Computed values

When ZnHg2 in P-3m1 is calculated with DFT-PBEsol, the volume per atom is 20 A^3/atom.

When wolframite InTaO4 in P2/c is calculated with DFT (r2SCAN), the shortest In–neighbor distance in the first coordination shell is 2.128 Å and the longest In bond length in the first coordination shell is 2.231 Å.

When SnAgSr in Imm2 is calculated with DFT (r2SCAN), the volume per atom is 27 A^3/atom.

We ran DFT-PBEsol on LiO2 in Immm and found that its density of electronic states g(E) within roughly 0.2 eV on either side of the Fermi level is 0.378 states/eV per atom, its ħω_p (directional average) is 3.846 eV and its ⟨ρλ⟩ (orientational average) is 12.70 10⁻¹⁶ Ω m².

When GaCsRbF5 in Pmmm is calculated with DFT (r2SCAN) (remark: without LO-TO splitting), the maximum zone-center phonon frequency (no LO-TO splitting) is 514 1/cm.

When PtMo in P-6m2 (lattice fixed to that of MoRu) is calculated with hybrid DFT (HSE06), the calculated bandgap is 0.0 eV.

We ran PET-OMat-S (machine-learned potential) on NbO in Pm-3m (ε = +1% along [111], all other strain components zero) and found that its energy relative to the unstrained structure is 1.514 meV atom⁻¹ and its stress along the uniaxial loading direction (positive for tension) is 3.671 GPa.

When SnZnF6 in R-3 ((0001) plane strained biaxially by +3%, remaining dimensions unchanged) is calculated with DFT-PBEsol (remark: without LO-TO splitting), the maximum zone-center phonon frequency (no LO-TO splitting) is 598 1/cm.

When Fe2RuOsP8 in C2/m (ε_[001] = +2%, uniaxial) is calculated with DFT-PBEsol, the calculated bandgap is 0.3 eV.

When ordered In0.25Ga0.75Sb in I-42m is calculated with DFT (LDA), the formation energy from the elements is -0.1 eV/atom.

We ran DFT-PBEsol on AlGa2As3 in I-4m2 (biaxially strained by +1% in the (001) plane) and found that its softest optical mode frequency at q = 0 (negative if unstable) is 73.55 1/cm, its average κL at 300 K is 29.20 W/m·K, its 300 K lattice thermal conductivity (LTC) transverse to the c axis is 32.00 W/m·K and its directionally averaged lattice thermal conductivity at 300 K without isotope scattering is 29.60 W/m·K.

We ran MS1 on Mo3NbTa in I4mm and found that its formation energy from the elements is -0.2 eV/atom.

We ran DFT (r2SCAN) on BaSrPt2Ni2 in Imm2 and found that its volume per atom is 19 A^3/atom.

We ran DFT-PBEsol on Lu6SeS12 in R-3 and found that its volume per atom is 21 A^3/atom.

When Ni4Mo in I4/m ((001) plane strained biaxially by +3%, remaining dimensions unchanged) is calculated with DFT-PBEsol, the softest optical mode frequency at q = 0 (negative if unstable) is 186.9 1/cm.

When K2BaSnI6 in R3 (+0.8% uniaxial strain along [11-20]) is calculated with DFT-PBEsol, the softest optical mode frequency at q = 0 (negative if unstable) is 25.87 1/cm.

We ran DFT-PBEsol on PdHfTe4 in P-3m1 and found that its bulk resistivity at room temperature is 38 μΩ cm.

When Al2GaScN4 in Cmmm (ε_[100] = +0.75%, uniaxial) is calculated with hybrid DFT (HSE06), the calculated bandgap is 3.5 eV.

When KFrCl2 in R-3m is calculated with DFT-PBEsol, the volume per atom is 37 A^3/atom.

When CoAuS2 in R-3m is calculated with PBEsol+U, the Debye temperature from elastic constants is 315.0 K.

When Sn3SSe5 in P3m1 is calculated with rVV10, the incompressibility is 35 GPa.

We ran hybrid DFT (HSE06) on In4N2PAs in I-4 and found that its volume per atom is 20 A^3/atom.

We ran BLYP+D3(BJ) on BaO4Br2 in Ccce and found that its harmonic mean of the directional hole effective masses is 2.050 mₑ, its Hill shear modulus is 14.75 GPa, its E_VRH is 37.72 GPa, its νH is 0.278 and its vL (polycrystal) is 3.272 km s⁻¹.

We ran DFT (r2SCAN) on chalcopyrite-type ZnGeP2 (biaxially strained by -1.5% in the (001) plane) and found that its volume per atom is 20 A^3/atom. In experiments on unstrained ZnGeP2 (I-42d), the volume is 20.05 Å³/atom (diffraction).